Simulation summary

## rhombohedral PbZn6Pd7F42 (R-3, No. 148)
GGA-PBEsol results
shear modulus G: 23 GPa
Young's modulus E: 56 GPa

## Rh2O3 (R-3c)
HSE results
net magnetic moment μ: 0.00 Bohr magnetons per atom

## monoclinic Sr2Al2S5(010) slab (C2/c, No. 15)
r²SCAN results
surface energy σ: 0.41 J/m²

## rhombohedral Hf6N (R-3, No. 148)
r²SCAN results
incompressibility: 133 GPa

## orthorhombic magnesium silicon nitride(120) slab (Pna21, No. 33)
r²SCAN+rVV10 results
surface energy σ: 2.49 J/m²

## triclinic HfGe8Si3Se24(122) slab (P1, No. 1)
r²SCAN+rVV10 results
remark: perhaps lowered by a distortion
surface energy σ: 0.57 J/m²

## triclinic Al4Nb3O14 (P-1, No. 2)
r²SCAN results
ΔHf: -2.96 eV/atom

## Fe2AlN3 (P3m1)
r²SCAN+rVV10 results
incompressibility: 186 GPa

## cubic Y3Al3Mo2O12 (Ia-3d, No. 230)
r²SCAN+U results
ΔHf: -3.29 eV/atom

## monoclinic BaCu8In7O15F (Cm, No. 8)
HSE results
theoretical bandgap: 1.69 eV

## YMgSiO4F (C2/c)
r²SCAN results
ΔHf: -3.51 eV/atom

## TiO(SO4)·H2O (P-1)
HSE results
theoretical bandgap: 4.54 eV

## tolovkite (IrSbS)
r²SCAN+rVV10 results
cell volume per atom: 18.5 Å3/atom
experiment: IrSbS (Pca21): volume = 18.23 Å³/atom (diffraction)

## rhombohedral Sc5Pd4Pt5ZnSn4 (R3m, No. 160)
r²SCAN results
cell volume per atom: 17.8 Å3/atom

## InAlO3 (R3c)
a search for surface states (r²SCAN) results
theoretical band gap narrowing due to unoccupied surface states: 0.44 eV
theoretical extent of occupied surface states into the band gap: 0.30 eV
theoretical total extent of surface states into the band gap: 0.74 eV

## triclinic Ba5BeTa24O66 (P1, No. 1)
r²SCAN results
cell volume per atom: 13.4 Å3/atom

## tetragonal Mg8Be8PbSn15P32 (I-4, No. 82)
r²SCANh results
theoretical energy gap including spin-orbit interaction: 1.51 eV
calculated density: 3.78 g/cm^3
decomposition energy ΔEd (compound minus competing phases): 43 meV/atom

## KYbP2O7·2H2O (P21/c)
HSE results
theoretical bandgap: 4.78 eV

## montroydite (mercury oxide)
r²SCAN+rVV10 results
net magnetic moment μ: 0.00 Bohr magnetons per atom

## rhombohedral LiZr2TaC2O2 (R-3m, No. 166)
r²SCAN results
theoretical bandgap: 0.00 eV

## Ni2Pd4Pt3 (I4/mmm)
r²SCAN results
incompressibility: 213 GPa

## monoclinic Pr3Ta3N8(001) slab (P21/c, No. 14)
r²SCAN results
remark: 4f levels left out
IP: 5.14 eV

## Li2TaNbO6 (R3)
r²SCAN results
shear modulus G: 79 GPa
Young's modulus E: 196 GPa

## tetragonal NiCu4Zn4 (I4/mmm, No. 139)
r²SCAN results
cell volume per atom: 12.2 Å3/atom

## rhombohedral Ba8Zn9Al2Si35 (R3, No. 146)
r²SCAN results
calculated density: 3.91 g/cm^3
cohesive energy of the solid: 3.94 eV/atom
electronic DOS g(EF): 0.271 per eV per atom

## trigonal LiSn2F9 (P-3c1, No. 165)
r²SCAN results
calculated density: 4.46 g/cm^3
decomposition energy ΔEd (compound minus competing phases): -12 meV/atom
cohesive energy of the solid: 4.11 eV/atom

## Li2AuAl (F-43m)
r²SCAN results
net magnetic moment μ: 0.00 Bohr magnetons per atom

## WN (Pm-3m), (111) surface
r²SCAN results
work function φ: 5.13 eV
experiment: WN (phase not stated): work function = 5 eV (capacitor top electrode material)

## monoclinic CoNi3Pt2 (C2/m, No. 12)
r²SCAN results
shear modulus G: 92 GPa
Young's modulus E: 242 GPa

## monoclinic ScAlSe3 (C2/m, No. 12)
r²SCAN results
hydrogenic donor binding energy: 75.8 meV
effective donor Bohr radius aD: 6.4 Å
effective static dielectric constant seen by a point charge: 14.2

## orthorhombic Sc2CuGe (Amm2, No. 38)
r²SCAN results
ΔHf: -0.62 eV/atom

## rhombohedral Ru3Pt (R-3m, No. 166)
r²SCAN results
ΔHf: 0.01 eV/atom